First-principles data

* (11$\bar{2}$0)-oriented MgN$_{2}$Si surface (R3m), 7.7 Å slab: HSE06@PBE calculated electronic band gap 2.83 eV [experiment: bulk MgN2Si (wurtzite-type superstructure, orthorhombic, Pna21): band gap = 5.6 eV (powder, X-ray absorption and emission spectroscopy)]
* Nb-Mo compound NbMo (R$\bar{3}$m): PBEsol electronic density of states near the Fermi level (within about 0.4 eV) 0.664 states/eV per atom
* GaAl2PAs2 (P3m1), neutral As-on-Al antisite (next to 3 As and 1 P), 24-atom cell, from the pure elements: PBEsol formation enthalpy 2.26 eV
* LiGaS2 (R3m), (11-20) surface, 5.4 Å film: HSE06@PBE ionisation energy 6.83 eV
* YAuPb, (110) film, about 10 Å thick: PBEsol (remark: doubtful) work function φ 3.78 eV
* Al6N4AsP (Cm): PBE mass density 3.303 g cm⁻³, ⟨d$_{NN}$⟩ 1.994 Å, unit cell dimension a 5.812 Å, cell length b 10.22 Å, unit-cell edge length c 5.812 Å, cell angle beta (conventional cell) 109.5 degrees
* PdNiSi$_{2}$ (palladium nickel silicide) (P2$_{1}$/m): LDA unit cell dimension a 5.307 Å, cell length b 3.374 Å, unit-cell edge length c 5.778 Å, mass density 7.103 g cm⁻³, ⟨d$_{NN}$⟩ 2.306 Å, cell angle beta (conventional cell) 90.43 degrees
* GeBiSbTe4, isolated sheet: HSE06@PBE calculated widest DOS gap near the Fermi level E$_{F}$ 1.265 eV, calculated ε(lowest unoccupied) − ε(highest occupied) 1.265 eV
* MgScAlO$_{4}$ (magnesium scandium aluminum oxide) (R3m), (11$\bar{2}$0) facet, 8.2 Å slab: revPBE ionisation energy 5.39 eV
* α-OSn, ultrathin sheet, 4-layer: LDA ionisation energy 4.49 eV [experiment: OSn (P4/nmm): ionisation energy = 4.65 eV (film, p-type, measured in air, photoelectron spectroscopy in air)]
* galena (PbS) (Fm$\bar{3}$m), (110) facet, 10.6 Å slab: HSE06 calculated lowest direct band-gap energy E$_{dir}$ 0.519 eV [experiment: bulk PbS (rocksalt, Fm-3m): smallest direct gap = 0.41 eV (300 K, direct)]
* W$_{3}$MoS$_{8}$ (tungsten molybdenum sulfide) (Pmm2), As-on-S substitution (site 1 of 4), 1/16 substitution: LDA calculated widest DOS gap near the Fermi level E$_{F}$ 0.633 eV, calculated ε(lowest unoccupied) − ε(highest occupied) 0.000 eV [experiment: Mo0.25W0.75S2 (alloy, P63/mmc): band gap = 2.27 eV (1 layer, 300 K, scanning tunnelling spectroscopy)]
* AsNbP (C2/m), O-on-P substitution, 1/12 substitution: LDA (remark: doubtful: it includes the strain energy of another functional's geometry) ΔE$_{sub}$ -0.88 eV
* BiI$_{2}$Mn$_{2}$SbSe$_{4}$ (Cm): SCAN magnetic moment 1.00 μB/atom
* GeO$_{8}$SiSn$_{2}$ (Immm): HSEsol calculated electronic band gap 3.27 eV
* FeSiAs (F-43m), neutral Si vacancy, 24-atom cell, from the pure elements: PET-OMat-S (machine-learned potential) formation enthalpy 0.82 eV